According to DFT (LDA), tetragonal HfTaO4 [P4/nmm] has a N(E) within ~0.4 eV of EF of 0.667 states/eV per atom.
According to DFT-r2SCAN, BaCaCu8As4 [C2/m] has a N(E) within ~0.4 eV of EF of 0.346 states/eV per atom.
At the DFT-r2SCAN level, rhombohedral Zn3CdHfO6 [R3m] shows a N(E) within ~0.4 eV of EF of 0.262 states/eV per atom.
According to rVV10, TiW3S4Se4 [P3m1] has a N(E) within ~0.4 eV of EF of 0.160 states/eV per atom.
At the DFT-r2SCAN level, cubic MgIrAgIn [F-43m] shows a N(E) within ~0.4 eV of EF of 0.378 states/eV per atom.
According to DFT (LDA), rhombohedral Ca4Ir4Si3Ge [R3] has a N(E) within ~0.4 eV of EF of 0.560 states/eV per atom.
At the DFT-r2SCAN level, gupeiite (triiron silicide) (antiferromagnetic order between adjacent (110) planes) shows a N(E) within ~0.4 eV of EF of 0.740 states/eV per atom and a largest atomic spin magnetic moment of 2.787 Bohr magnetons. When Fe3Si (Fm-3m) is measured, the ordered moment is 2.4 μB (for Fe).
According to DFT-PBEsol, orthorhombic VCoSi [Pnma] (biaxial ε∥ = +2%, (010) plane) has a N(E) within ~0.4 eV of EF of 0.751 states/eV per atom, a strain energy of 8.387 meV per atom and a mean in-plane stress (negative in compression) of 5.587 GPa.
According to DFT-r2SCAN, tetragonal Mn5Te4 [I4/m] (antiferromagnetic order between adjacent (001) planes) has a N(E) within ~0.4 eV of EF of 0.438 states/eV per atom, a largest atomic spin magnetic moment of 4.180 Bohr magnetons and an energy referenced to the solution from a ferromagnetic initial guess of -62.81 meV per Mn atom.
At the DFT-r2SCAN level, hexagonal Cu4AlGaO7 [P6_3/mmc] shows a N(E) within ~0.4 eV of EF of 0.504 states/eV per atom, a spin polarisation near the Fermi level of -74.56 % and a largest atomic spin magnetic moment of 0.631 Bohr magnetons.
At the OFR2 level, Cr5NiTe8 [P2/m] shows a N(E) within ~0.4 eV of EF of 0.449 states/eV per atom, a spin polarisation near the Fermi level of 15.62 % and a largest atomic spin magnetic moment of 3.563 Bohr magnetons.
At the DFT-PBEsol level, orthorhombic Nb5Ga6 [Cmmm] shows a N(E) within ~0.4 eV of EF of 0.412 states/eV per atom.
According to TM, ZrTi5Fe4Cu2 [I4/mmm] has a N(E) within ~0.4 eV of EF of 0.773 states/eV per atom.
According to DFT-r2SCAN, monoclinic Au7In2Ga2 [C2/m] (at a pressure of 10 GPa) (remark: doubtful: the cell's symmetry or starting geometry may have kept it from a lower structure) has a N(E) within ~0.4 eV of EF of 0.239 states/eV per atom.
At the rMS-RPBEl level, MnN2Se2 [C2/m] (spins parallel) shows a N(E) within ~0.4 eV of EF of 0.218 states/eV per atom, a spin polarisation near the Fermi level of -10.06 % and a largest atomic spin magnetic moment of 2.977 Bohr magnetons.
At the r2SCAN+SOC level, hexagonal Sc6CuTeSe [P-6] shows a N(E) within ~0.4 eV of EF of 1.003 states/eV per atom.
According to DFT-PBEsol, monoclinic Sn3Bi6SbAs2 [C2/m] has a N(E) within ~0.4 eV of EF of 0.535 states/eV per atom.
At the DFT-PBEsol level, Ti12CO3N2 [Cmm2] (at 5 GPa) shows a N(E) within ~0.4 eV of EF of 0.527 states/eV per atom.
According to HSE06+D3(BJ), C2H4Sb4 [P21/c] (-2% biaxial strain in the (010) plane) has a N(E) within ~0.4 eV of EF of 0.119 states/eV per atom.
According to DFT-PBEsol, cubic Np3Se4 [I-43d] has a N(E) within ~0.4 eV of EF of 2.575 states/eV per atom, a spin polarisation near the Fermi level of 95.70 % and a largest atomic spin magnetic moment of 3.766 Bohr magnetons.
At the r2SCAN+rVV10 level, orthorhombic Ta3MoSe6Te2 [Pmm2] shows a N(E) within ~0.4 eV of EF of 0.571 states/eV per atom.
According to rev-vdW-DF2, Cu2SnTe3 [P21/m] has a N(E) within ~0.4 eV of EF of 0.484 states/eV per atom.
According to r2SCAN+D3(BJ), tetragonal Fe8S4TeSe3 [I4mm] has a N(E) within ~0.4 eV of EF of 0.645 states/eV per atom.
At the rVV10 level, monoclinic SnNbPt2Se8 [P2/m] shows a N(E) within ~0.4 eV of EF of 0.361 states/eV per atom, a modulus of rigidity (Hill average) of 19.03 GPa, a Young's modulus E in the Hill approximation of 49.23 GPa and a Voigt-Reuss-Hill Poisson ratio ν_VRH of 0.294.